Computed values

Measurements on MgTe (F-43m) find a band gap of 3.5 eV (quoted in the Experimental column of Table 1).
Q: What does r2SCAN+rVV10 give for B1 MgTe?
A: The calculated direct gap Eg^dir is 2.88 eV.

Task: estimate the HSE06 hybrid DFT result for NaSi2N3 [Cmc21].
Answer: calculated direct gap Eg^dir 5.84 eV, ρ_calc 3.19 g/cm3 and energy above the lowest-energy combination of other phases -126 meV/atom

Task: estimate the r2SCAN+rVV10 result for Sb2B4O8(C2O4) [P21/c].
Answer: calculated direct gap Eg^dir 3.48 eV

Q: What does r2SCAN meta-GGA give for Cu2RhO2F [P2/m]?
A: The calculated direct gap Eg^dir is 0.98 eV.